Simulation summary

* Cd2SeTe [R3m], +2% biaxial strain in the (0001) plane: GGA-PBE εzz (z normal to the (0001) plane) -1.538 %
* TiCo6Pb3Si3 [P3m1], on the lattice of TiCo6Ge3Si3: AM05 theoretical band gap Eg 0.00 eV
* rhombohedral AgInTe2 (silver indium ditelluride) [R3m], biaxial ε∥ = +1.6%, (11-20) plane: GGA-PBE a-axis lattice constant 4.707 Å, lattice parameter c 22.83 Å, ρ 5.525 g/cc, avg. NN distance rNN 2.815 Å, shortest center-to-vertex distance in the In coordination polyhedron 2.780 Å, longest center-to-vertex distance in the In coordination polyhedron 2.989 Å [observed: unstrained AgInTe2 (chalcopyrite, I-42d): density = 6.08 g/cm³]
* cuprite (dicopper oxide): r²SCAN cell volume per atom 12.8 Å^3/atom [observed: volume = 12.96 Å³/atom (diffraction)]
* orthorhombic K3Ca2SbO6 [Fddd], -3.6% uniaxial deformation along [010]: GGA-PBEsol cell volume per atom 14.5 Å^3/atom
* monoclinic AlB7N8 [Cm], pressure: 4 GPa: HSE06@PBE theoretical band gap Eg 3.08 eV
* monoclinic Pt4B3 [C2/c]: GGA-PBEsol formation energy -0.09 eV/atom
* tetragonal PbMoO2S [P4/mmm]: GGA-PBE (remark: doubtful: it includes the strain energy of another functional's geometry) formation energy -1.07 eV/atom
* zincblende zinc(II) sulfide, -1.6% uniaxial deformation along [001]: GGA-PBE harmonic mean of the directional hole effective masses 0.362 m_0, strain energy per atom 0.924 meV per atom, uniaxial stress (+ tensile, − compressive) -0.866 GPa [observed: unstrained ZnS (zincblende, F-43m): hole mass = 0.59 m_e (300 K)]
* rhombohedral Nb2CSi [R-3m]: r²SCAN cell volume per atom 14.2 Å^3/atom
* body-centered tetragonal zinc monoxide, -2.25% uniaxial deformation along [100]: HSE06@PBE theoretical band gap Eg 2.62 eV [observed: unstrained ZnO (P63mc): band gap = 3.2 eV (300 K)]
* hexagonal Mn3Sn [P63/mmc], ferromagnetic: revTPSS cell volume per atom 13.3 Å^3/atom
* delta-hafnium(III) nitride: PW91 cell volume per atom 11.7 Å^3/atom [observed: volume = 11.53 Å³/atom (diffraction)]
* rhombohedral BaPb3 [R-3m], +1% uniaxial deformation along [0001]: LDA cell volume per atom 31.5 Å^3/atom
* trigonal Al5InP6 [P31m]: HSE06@PBE theoretical direct gap Eg,dir 2.953 eV
* trigonal Al3PNSb [P3m1]: PET-OMat-S (machine-learned potential) bulk modulus K 72 GPa